compound, space group, functional, isotropic shear modulus μ (Hill approximation) [GPa], VRH-averaged elastic modulus E [GPa], total energy with respect to the I-42d structure [meV/atom], Voigt-Reuss-Hill Poisson ratio ν_VRH, longitudinal sound speed in the polycrystalline material [km s⁻¹], isotropic aggregate V_S [km s⁻¹], measured
tetragonal copper indium diselenide, P-4m2, PBEsol, 22.35, 60.00, 2.53, 0.343, 4.017, 1.966, "CuInSe2 (I-42d): shear modulus 21.81 GPa (polycrystal, 295 K, from pulse-echo speeds of sound), Poisson's ratio 0.35 (polycrystal, 295 K, from pulse-echo speeds of sound); CuInSe2 (chalcopyrite, I-42d): Young's modulus 68.8 GPa (ultrasound); CuInSe2 (diamond-like, I-42d): longitudinal speed of sound 3.77 km/s (literature experiment), transverse speed of sound 2.1 km/s (literature experiment)"